When rhombohedral Pd₂S₃ (space group R-3m, No. 166) is calculated with LAK, the density of states within about 0.2 eV of the Fermi level is 0.545 states/eV per atom.
When hexagonal PdMnP (space group P-62m, No. 189) (↑↑ spin arrangement) is calculated with AM05, the density of states within about 0.2 eV of the Fermi level is 0.776 states/eV per atom, the spin polarisation near the Fermi level is -24.12 % and the largest spin moment on one atom is 2.905 μB.
When hexagonal In₂V₂C (space group P6₃/mmc, No. 194) is calculated with DFT-PBEsol, the density of states within about 0.2 eV of the Fermi level is 0.604 states/eV per atom.
We ran PBEsol+D3(BJ) on orthorhombic SnCu₂GeO₆ (space group Pmm2, No. 25) (biaxial ε_∥ = -1.5%, (001) plane) and found that its density of states within about 0.2 eV of the Fermi level is 0.482 states/eV per atom.
When monoclinic Ni₄La₂Sb₂CN (space group C2/m, No. 12) (+0.75% strain applied along the [010] axis) is calculated with DFT-PBEsol, the density of states within about 0.2 eV of the Fermi level is 0.749 states/eV per atom, the energy relative to the unstrained cell is 0.318 meV/atom and the uniaxial stress, positive in tension is 0.806 GPa.
We ran BLYP on tetragonal AlCo₂Ti (space group P4/mmm, No. 123) (at the lattice parameters of TiRu₂Al) and found that its density of states within about 0.2 eV of the Fermi level is 0.513 states/eV per atom, its mean Fermi velocity is 3.356 10⁵ m/s, its spin polarisation near the Fermi level is 56.77 % and its largest spin moment on one atom is 0.679 μB. When unstrained AlCo2Ti (Fm-3m) is measured, the ordered moment is 0.35 μB (for Co).
When V6MoFe (space group Pm-3) is calculated with LAK, the density of states within about 0.2 eV of the Fermi level is 0.976 states/eV per atom.
We ran DFT-HSE06 on Ru2RhAl4 (space group R-3m) and found that its density of states within about 0.2 eV of the Fermi level is 0.240 states/eV per atom, its shear modulus (Hill average) is 75.39 GPa, its Young's modulus (Hill average) is 198.1 GPa, its elastic constant C11 is 300.6 GPa, its elastic constant C12 is 126.0 GPa and its elastic constant C13 is 109.4 GPa.
When MnSn2 (space group P4/mmm) is calculated with TM (remark: not the ground state), the density of states within about 0.2 eV of the Fermi level is 0.625 states/eV per atom, the mean Fermi velocity is 5.622 10⁵ m/s, the spin polarisation near the Fermi level is -7.43 % and the largest spin moment on one atom is 3.044 μB. Experiment gives MnSn2 (tetragonal, I4/mcm) an ordered moment of 2.33 μB (for Mn, 4.2 K).
We ran DFT (LDA) on hexagonal SnAlTi₄C₂ (space group P-6m2, No. 187) (at the lattice parameters of Ti₄AlGeC₂) and found that its density of states within about 0.2 eV of the Fermi level is 0.314 states/eV per atom.
When ZnAl2GeO6 (space group P-6m2) is calculated with MS2, the density of states within about 0.2 eV of the Fermi level is 0.073 states/eV per atom.
When trigonal In₃As₂Sb (space group P-3m1, No. 164) (ε = +2.4% along [0001], all other strain components zero) is calculated with DFT-HSE06, the density of states within about 0.2 eV of the Fermi level is 0.357 states/eV per atom.
When orthorhombic CoFeY (space group Imma, No. 74) is calculated with DFT-r2SCAN, the density of states within about 0.2 eV of the Fermi level is 0.503 states/eV per atom, the spin polarisation near the Fermi level is -38.10 % and the largest spin moment on one atom is 2.640 μB.
When B2 CuPd (space group Pm-3m, No. 221) is calculated with WC (remark: doubtful: the average over energy may be far from the value at the Fermi level itself, and can even change the other way), the density of states within about 0.2 eV of the Fermi level is 1.030 states/eV per atom.
When monoclinic La₄GeAsSe₂ (space group P2/m, No. 10) is calculated with OFR2, the density of states within about 0.2 eV of the Fermi level is 0.284 states/eV per atom.
We ran DFT-r2SCAN on orthorhombic MoVN₂ (space group Pmm2, No. 25) and found that its density of states within about 0.2 eV of the Fermi level is 0.478 states/eV per atom and its mean Fermi velocity is 3.912 10⁵ m/s.
When tetragonal Co₂B (space group I4/mcm, No. 140) (P = 2.5 GPa) is calculated with DFT-PBEsol, the density of states within about 0.2 eV of the Fermi level is 1.046 states/eV per atom, the spin polarisation near the Fermi level is -48.86 % and the largest spin moment on one atom is 0.926 μB. Experiment gives Co2B (tetragonal CuAl2-type, I4/mcm) at ambient pressure an ordered moment of 0.8 μB (for Co).
When hexagonal Sc₃O (space group P6₃22, No. 182) (biaxial ε_∥ = +0.5%, (0001) plane) is calculated with DFT-HSE06, the density of states within about 0.2 eV of the Fermi level is 0.605 states/eV per atom.
We ran DFT (LDA) on AuHg4 (space group I4/m) and found that its density of states within about 0.2 eV of the Fermi level is 0.326 states/eV per atom.
When hexagonal PdCrP (space group P-62m, No. 189) (up-up-down magnetic order) is calculated with OFR2, the density of states within about 0.2 eV of the Fermi level is 0.630 states/eV per atom, the spin polarisation near the Fermi level is -7.81 %, the largest spin moment on one atom is 3.137 μB and the energy relative to the parallel start is 184.1 meV per Cr atom.
When cubic MgCu₃ (space group Pm-3m, No. 221) is calculated with DFT (LDA), the density of states within about 0.2 eV of the Fermi level is 0.291 states/eV per atom, the shear modulus (Hill average) is 47.64 GPa, the Young's modulus (Hill average) is 127.0 GPa, the elastic constant C11 is 153.4 GPa, the elastic constant C12 is 114.1 GPa and the elastic constant C44 is 84.88 GPa.
When cubic CuAu (space group Pm-3m, No. 221) (biaxial ε_∥ = +1.2%, (001) plane) is calculated with r2SCAN+D3(BJ), the density of states within about 0.2 eV of the Fermi level is 0.291 states/eV per atom and the mean Fermi velocity is 11.16 10⁵ m/s.
When LuPtC2 (space group P4/nmm) is calculated with AM05, the density of states within about 0.2 eV of the Fermi level is 0.271 states/eV per atom.
We ran vdW-DF-C09 on Ti6In2N (space group P-3m1) (at 1.5 GPa) and found that its density of states within about 0.2 eV of the Fermi level is 1.203 states/eV per atom.